When Ga2TeSe (P-3m1) (P-3m1 order with 17% unlike pairs) is calculated with rev-vdW-DF2 (remark: doubtful: the gap is so narrow that the bands may be crossed or inverted), the theoretical VBM–CBM gap is 0.10 eV. Measurements on GaTe0.5Se0.5 (alloy, monoclinic, C2/m) find a band gap of 1.8 eV (nanostructure, photoluminescence). We ran PET-OMat-S (machine-learned potential) on Ru2NdAsP (#107) and found that its volume per atom is 17.6 Å^3/atom. We ran LAK on NiCsF3 (#221) and found that its largest single-site spin moment (m_max) is 1.751 Bohr magnetons. Measurements on NiCsF3 (P63/mmc) find an ordered moment of 2.26 μB (for Ni, neutron diffraction). When L10 FePt (#123) is calculated with PBEsol (remark: not the ground state), the lattice parameter a is 2.700 Å, the lattice parameter c is 3.653 Å, the crystallographic density D_x is 15.65 g/cm^3 and the average nearest-neighbor distance ⟨d_NN⟩ is 2.642 Å. Experimentally, it has a = 2.724, c = 3.72 Å (diffraction). Experimentally, FePt (tetraferroplatinum, P4/mmm) has a density of 15.07 g/cm³.